Calculated properties

DFT-r2SCAN run on ScY₃Ca₄Te₈ in R-3m, substitutional lanthanum impurity at the yttrium site (La_Y), 1 in 6 finished: electronic DOS in a window of about ±0.4 eV centered on the Fermi energy = 0.492 states/eV per atom
rev-vdW-DF2 run on CaIr2Sn2 in Cmme, Zr substituting for Ca, 1 in 6 finished: electronic DOS in a window of about ±0.4 eV centered on the Fermi energy = 0.443 states/eV per atom
DFT-HSE06 run on YScN2 in Pmmm finished: hole conductivity effective mass (directional harmonic mean) = 0.353 m0
DFT-r2SCAN run on L10 PtNi, substitutional cobalt impurity at the nickel site (Co_Ni), 1 in 16 finished: electronic DOS in a window of about ±0.4 eV centered on the Fermi energy = 1.014 states/eV per atom, spin polarization near the Fermi level = -60.01 %, total spin moment m_s of the cell = 22.24 μB, maximum spin magnetic moment on a single atom = 2.232 μB
HSEsol+SOC run on MgCuAs, (11-20) film, about 8 Å thick (on the ordered crystal's own axes), with Cd for the outermost Mg finished: ionization energy = 4.95 eV
DFT-HSE06 run on Zn₂LaSrSi₂ in P-3m1 finished: calculated bandgap energy = 0.00 eV
DFT-PBEsol run on AlBiO₃ in Pcca, (001) surface, 9.8 Å film finished: surface energy σ = 1.53 J m-2
DFT-PBEsol run on InPt₃Sr₂Ge₄ in P-4m2, neutral platinum-on-germanium antisite defect (Pt_Ge) (site 2 of 3), 30-atom cell, from the pure elements finished: ΔE_f = 0.81 eV
DFT-r2SCAN run on AgAlO₂ (silver aluminate) in P6₃/mmc, (10-10) surface, 12.5 Å film finished: electron affinity (EA) = 3.86 eV
DFT-r2SCAN run on SnRh₄Y₂Mg₂Si₃ in Cm finished: density ρ = 6.609 g/cm^3, average nearest-neighbor distance ⟨d_NN⟩ = 2.565 Å, unit-cell edge length a = 15.38 Å, unit-cell parameter b = 4.234 Å, unit-cell parameter c = 7.371 Å, β (conventional cell) = 118.3 °
r2SCAN+rVV10 run on SnNi₂Zr in P6₃/mmc, (10-10) surface, 7.3 Å film finished: electronic DOS in a window of about ±0.2 eV centered on the Fermi energy = 0.849 states/eV per atom
DFT-PBEsol run on Rb4In4PoTe3 in Cm finished: E_mix (ref. RbInPo and RbInTe, both Cmcm) = 1.240 meV per atom
vdW-DF2 run on BiCd₂YO₆ in R3, neutral cadmium monovacancy (V_Cd) (site 2 of 2), 30-atom cell, from the pure elements (remark: doubtful: it includes the strain energy of another functional's geometry) finished: ΔE_f = 5.15 eV
DFT-r2SCAN run on GaYMgS₄ in Imma, neutral magnesium-on-gallium antisite defect (Mg_Ga), 28-atom cell finished: reflectance at 589 nm = 16.08 %, RI at 589 nm = 2.337, Im(ñ) at 589 nm = 0.051, RI at 193 nm = 2.598, Im(ñ) at 193 nm = 1.351
GFN1-xTB (tight binding) run on SnMo₃S₄Se₄ in P3m1, substitutional arsenic impurity at the sulfur site (As_S) (site 2 of 4), 1 in 12 finished: electronic DOS in a window of about ±0.4 eV centered on the Fermi energy = 0.386 states/eV per atom
GFN1-xTB (tight binding) run on Si₃C₂Ge in Pmn2₁, neutral silicon-on-germanium antisite defect (Si_Ge), 24-atom cell finished: electronic DOS in a window of about ±0.4 eV centered on the Fermi energy = 0.129 states/eV per atom
PET-OMat-S (machine-learned potential) run on TaNbWSi6 in Fmm2, (110) surface, 8.0 Å film finished: surface energy σ = 2.16 J m-2
DFT (LDA) run on In₂Au₄Sb in P2₁/m finished: electronic DOS in a window of about ±0.4 eV centered on the Fermi energy = 0.396 states/eV per atom
r2SCAN+D3(BJ)-ATM run on AcLi₂BS₄ in I-42m, (100) surface, 12.6 Å film finished: ionization energy = 6.21 eV
PET-MAD-S 1.6 (machine-learned potential) run on Cu₂CaGeSe₄ in I-42m, (100) surface, 6.1 Å film finished: surface energy σ = 0.62 J m-2
DFT-r2SCAN run on In₂Cu₂AgNi in P3m1, (11-20) surface, 6.6 Å film (remark: doubtful: the cell's symmetry or starting geometry may have kept it from a lower structure) finished: surface energy σ = 1.03 J m-2
DFT-PBEsol run on Al₂NiPtCo₂ in P4mm, (110) surface, 5.9 Å film finished: electronic DOS in a window of about ±0.2 eV centered on the Fermi energy = 0.968 states/eV per atom, spin polarization near the Fermi level = -33.05 %, maximum spin magnetic moment on a single atom = 1.321 μB
DFT-r2SCAN run on Ga₃Al₃Mn₂ in C222 finished: E_f = -0.14 eV/atom
DFT-PBEsol run on GaAgGeSe₄ in I-4 finished: calculated widest DOS gap near the Fermi level E_F = 1.044 eV, calculated gap between the highest occupied and lowest unoccupied levels = 1.044 eV [experiment: Ag0.5Ga0.5Ge0.5Se2 (alloy, I-42d): band gap 1.86 eV]